First-principles data

When a 2D sheet of rhombohedral GeSb2SeTe3 [R3m] (thickness 1 layer) is calculated with HSEsol, the computed bandgap is 0.4 eV.
We ran DFT (PBEsol) on orthorhombic ordered InAs0.75Sb0.25 [Amm2] and found that its a is 4.384 Å, its lattice constant b is 8.777 Å and its unit-cell parameter c is 12.40 Å.
We ran RPBE on the (010) surface plane of orthorhombic ordered In0.5Al0.5N [Pmc2_1] (17.3 Å thick film) and found that its ionization potential (IP) is 5.0 eV.
When Ag5SbS4 [Cmc21] is calculated with DFT-LDA (remark: doubtful: it includes the strain energy of another functional's geometry), the formation energy is -0.1 eV/atom.
We ran HSE06@PBE on Si2GeO6 [C2] and found that its computed maximum gap around the Fermi energy is 6.493 eV and its computed gap between the highest occupied and lowest unoccupied levels is 6.493 eV.
When the (0001) surface plane of ε-lutetium sulfide (6.0 Å thick film) is calculated with DFT-LDA, the ionization potential (IP) is 4.9 eV.
We ran DFT (PBE) on monoclinic ScInGaN3 [P2_1/m] and found that its bulk modulus B is 182 GPa.
In experiments on GaN (P63mc), the ionisation energy is 7.5 eV (p-type; sum of electron affinity and band gap). We ran PBE+D4 on the (10-10) surface plane of α-gallium nitride (8.4 Å thick film) and found that its ionization potential (IP) is 5.6 eV.
We ran HSE06@PBE on rhombohedral silver tantalate [R-3c] and found that its computed bandgap is 3.7 eV.
We ran DFT (PBE) on Cu4Zn [I4/m] and found that its volume is 12 Å^3/atom.
We ran DFT (PBE) on the (001) surface plane of B20 nickel monosilicide [P2_13] (6.7 Å thick film) (remark: doubtful: it includes the strain energy of another functional's geometry) and found that its γ_surf is 0.8 J/m2.
We ran MACE-MPA-0+D3(BJ) (machine-learned potential) on the neutral point defect v_Zr in a sheet of HfZrO3Te (24-site supercell, all Δμ = 0 relative to the elemental phases) and found that its E_form is 3.3 eV.
When the (100) surface plane of orthorhombic Zn5S3SeTe [Imm2] (5.9 Å thick film) is calculated with DFT (PBEsol), the EA is 3.8 eV.
We ran PBE0@PBE on 2H-tungsten ditelluride and found that its computed lowest direct bandgap is 2.173 eV.
We ran DFT (PBE) on the (111) surface plane of cubic TaAg3 [Pm-3m] (7.2 Å thick film) and found that its work function Φ is 4.4 eV.
We ran DFT (PBE) on the (100) surface plane of monoclinic ordered ZrSi1.5Ge0.5 [C2] (6.7 Å thick film) and found that its work function Φ is 4.0 eV.
When orthorhombic Ta5NbC3N3 [Amm2] is calculated with DFT-LDA, the electronic density of states near the Fermi level (within about 0.4 eV) is 0.353 states/eV per atom.
When the (010) surface plane of orthorhombic PdAuSn8 [C222] (11.5 Å thick film) is calculated with DFT-LDA (remark: doubtful), the electronic density of states near the Fermi level (within about 0.2 eV) is 0.431 states/eV per atom.
When the neutral point defect O_i in trigonal HfSeTe [P3m1] (27-atom host supercell) is calculated with PBE+D3(BJ), the electronic density of states near the Fermi level (within about 0.4 eV) is 0.184 states/eV per atom.
Experiment gives SrCl2 (Fm-3m) a formation enthalpy of -828.9 kJ/mol, or -2.864 eV/atom (cubic, 298 K). We ran DFT-LDA on fluorite-type SrCl2 [Fm-3m] (remark: doubtful: it includes the strain energy of another functional's geometry) and found that its formation energy is -2.7 eV/atom.
When the (11-20) surface plane of trigonal Ge2Si [P3m1] (film thickness: 7.9 Å, termination: H) is calculated with DFT-LDA, the EA is 3.5 eV.
We ran DFT (PBE) on orthorhombic Fe2CoPt [Pmm2] and found that its a is 2.792 Å, its lattice constant b is 5.699 Å and its unit-cell parameter c is 9.614 Å.
We ran DFT-LDA on the point defect Te_As (site 1 of 2) in monoclinic In2Al2AsSb3 [Pm] (sublattice concentration 1/4) (remark: doubtful: it includes the strain energy of another functional's geometry) and found that its substitution energy is 0.6 eV.
We ran DFT (PBE) on the (0001) surface plane of trigonal scandium oxide [P-3m1] (5.5 Å thick film) and found that its ionization potential (IP) is 7.1 eV.
When the (001) surface plane of B20 iron monosilicide (6.6 Å thick film) is calculated with rev-vdW-DF2 (remark: doubtful), the work function Φ is 4.8 eV.
We ran DFT-LDA on monoclinic NiCu3 [C2/m] (remark: doubtful: the average over energy may be far from the value at the Fermi level itself, and can even change the other way) and found that its electronic density of states near the Fermi level (within about 0.4 eV) is 0.522 states/eV per atom.
When the (11-20) surface plane of rhombohedral TiNbCN [R3m] (4.6 Å thick film) is calculated with DFT (PBEsol), the γ_surf is 3.3 J/m2.
When orthorhombic MoW2Fe3Ge2 [Pmmm] is calculated with DFT (PBE), the mass density is 11.53 g/cm3, the ⟨d_NN⟩ is 2.648 Å, the a is 3.759 Å, the lattice constant b is 3.920 Å, the unit-cell parameter c is 7.588 Å and the average nearest-neighbor distance around Mo (CN = 12) is 2.734 Å.
When WS2 (R3m) is measured, the optical gap is 1.95 eV (film, 1 layer, 295 K, micro-photoluminescence peak). When a sheet of 3R-WS2 [R3m] (2 layers) is calculated with DFT-LDA, the computed bandgap is 1.3 eV.
When the neutral point defect Mo_i in hexagonal ordered W0.5Mo0.5S2 [P-6m2] (24-atom host supercell) is calculated with vdW-DF2 (remark: doubtful), the total spin magnetic moment of the cell is 0.000 Bohr magnetons and the largest atomic spin magnetic moment is 0.000 Bohr magnetons.
When the (101) surface plane of tetragonal CsMn2P2 [I4/mmm] (3.6 Å thick film) is calculated with DFT (PBEsol), the largest atomic spin magnetic moment is 2.935 Bohr magnetons.
When rhombohedral magnesium metasilicate [R32] is calculated with DFT (PBE), the a is 4.895 Å and the unit-cell parameter c is 12.90 Å.